trigonal GaBP2 (space group #156) by DFT (PBEsol) → formation energy per atom -0.15 eV/atom
tetragonal ScAlN2 (space group #115) by DFT-LDA (remark: doubtful: it includes the strain energy of another functional's geometry) → formation energy per atom -1.77 eV/atom
tetragonal Rb3TaO8 (space group #121) by DFT-LDA → formation energy per atom -1.73 eV/atom
α-CsCl by PBE+D3 → formation energy per atom -2.18 eV/atom; vs lab value: formation enthalpy -443.1 kJ/mol (298.15 K, evaluated thermochemical data)